First-principles data

When monoclinic Ca2ScAgS4 in P2/m (uniaxial strain ∥ [100]: +2.4%) is calculated with HSE03, the calculated direct band gap is 1.841 eV.
We ran HSE06 hybrid DFT on orthorhombic Ca3SiO in Imma (uniaxial strain ∥ [100]: -1%) and found that its calculated direct band gap is 0.585 eV, its total energy per atom referenced to zero strain is 0.913 meV per atom and its σ (uniaxial, tension positive) is -1.309 GPa. When unstrained Ca3SiO (Imma) is measured, the band gap is 0.87 eV (powder, diffuse reflectance).
We ran HSE06@PBE on orthorhombic W3MoSe6Te2 in Pmm2 (+6.75% [010]/[001] shear strain) and found that its calculated direct band gap is 1.326 eV.
When monoclinic C13H10N4O5 in C2 is calculated with optB86b-vdW, the calculated direct band gap is 1.887 eV.
We ran r2SCAN+D3(BJ) on triclinic C2H14F4O5SeZr in P-1 and found that its calculated direct band gap is 5.099 eV.
When CsRbPb2Br6 in P4/mmm (+1.2% shear strain between [110] and [001]) is calculated with DFT (PBEsol), the calculated direct band gap is 1.421 eV.
When tetragonal RbIF in I4/mmm (keeping the CsIF lattice) is calculated with HSE06 hybrid DFT, the calculated direct band gap is 2.886 eV.
When InAlSe2 in I-42d (at 2 GPa) is calculated with HSE06 hybrid DFT, the calculated direct band gap is 2.122 eV and the orientationally averaged effective hole mass (harmonic average) is 0.403 m₀.
When AgSc3As2Te2 in P-4m2 is calculated with HSE06 hybrid DFT, the calculated direct band gap is 1.742 eV.
When trigonal InSiO3 in P-31m is calculated with HSE06 hybrid DFT, the calculated direct band gap is 3.501 eV and the orientationally averaged effective hole mass (harmonic average) is 0.971 m₀.
We ran GW (G₀W₀@PBEsol) on β-Li3PO4 (uniaxial strain ∥ [100]: -1%) and found that its calculated direct band gap is 9.054 eV. Experimentally, unstrained Li3PO4 (Pnma) has an optical gap of 8.16 eV (single crystal, 293 K, optical absorption edge at K = 100 cm-1).
We ran HSE03 on rhombohedral BSiAsN4 in R3 (keeping the BSiPN4 lattice) and found that its calculated direct band gap is 6.014 eV.
When Al4SnGeTe2 in I-4 (-2.4% uniaxial strain along [110]) is calculated with r2SCAN+D3(BJ), the calculated direct band gap is 1.110 eV.
When triclinic Ge4RuP4 in P1 (uniaxial strain ∥ [100]: -0.75%) is calculated with B3LYP, the calculated direct band gap is 2.560 eV.
We ran revTPSS on tetragonal CsBe4As3 in P4/mmm and found that its calculated direct band gap is 0.710 eV.
We ran r2SCAN-L on antiperovskite Ca3SnO in Pm-3m (uniaxial strain ∥ [111]: -1.5%) (remark: doubtful: the gap is so narrow that the bands may be crossed or inverted) and found that its calculated direct band gap is 0.107 eV.
We ran HSE06 hybrid DFT on monoclinic Cd3Mg3SSe5 in Cm and found that its calculated direct band gap is 2.517 eV.
We ran r2SCAN0 on cubic LiNbRhAl in F-43m and found that its calculated direct band gap is 2.150 eV.
We ran HSE06 hybrid DFT on CaGeO3 wollastonite in P-1 (ε_biax = +2.4% in the (001) plane, all other strains zero) and found that its calculated direct band gap is 5.279 eV.
We ran DD-PBE0 on rhombohedral Rb3VSeTe3 in R3m (keeping the Rb3NbSeTe3 lattice) and found that its calculated direct band gap is 1.857 eV.
When trigonal PbHgSSe in P3m1 is calculated with HSE06 hybrid DFT, the calculated direct band gap is 1.352 eV.
We ran PBE0 on orthorhombic GeClF3 in Cmc21 (under 4 GPa) and found that its calculated direct band gap is 6.955 eV.
We ran HSE06+D3(BJ) on C12H6Se6 in C2/c (at 8 GPa) (remark: doubtful: the cell isn't fully relaxed) and found that its calculated direct band gap is 1.268 eV.
We ran HSE06 hybrid DFT on trigonal ZrPt2SSe5 in P3m1 and found that its calculated direct band gap is 1.331 eV.
We ran HISS on cubic perovskite KNbO3 (uniaxial strain ∥ [001]: +1%) and found that its calculated direct band gap is 4.274 eV and its median energy of optical excitations is 7.490 eV.
We ran HSE06 hybrid DFT on monoclinic Hf2ZrTiO8 in C2/m and found that its calculated direct band gap is 4.126 eV and its orientationally averaged effective hole mass (harmonic average) is 2.037 m₀.
We ran HSEsol on monoclinic CsBi4Te6 in C2/m and found that its calculated direct band gap is 0.776 eV and its orientationally averaged effective hole mass (harmonic average) is 0.181 m₀. As measured, CsBi4Te6 (C2/m) has a band gap of 0.1 eV (powder, 295 K, infrared diffuse reflectance).
When tetragonal GaAl4N5 in I4/m (-4.5% axial strain along [100] at fixed cross-section) is calculated with DFT (PBEsol), the calculated direct band gap is 4.048 eV.
We ran B3PW91 on β-InSe in P63/mmc (+2.4% [1-100]/[11-20] shear strain) and found that its calculated direct band gap is 1.574 eV. Experiment gives unstrained InSe (P63/mmc) a band gap of 1.28 eV.
We ran M08-HX on orthorhombic BTe in Fmm2 (+3.38% [010]/[100] shear strain) (remark: doubtful: the k-points may have missed a band edge, or a crossing of bands) and found that its calculated direct band gap is 5.303 eV.
When Mg2Hg3Zn2Te7 in R3m (-0.75% biaxial strain in the (10-10) plane) is calculated with r2SCAN meta-GGA, the calculated direct band gap is 0.511 eV.
When Sr3WO6 in Fm-3m is calculated with HSE06@PBE, the calculated direct band gap is 4.623 eV.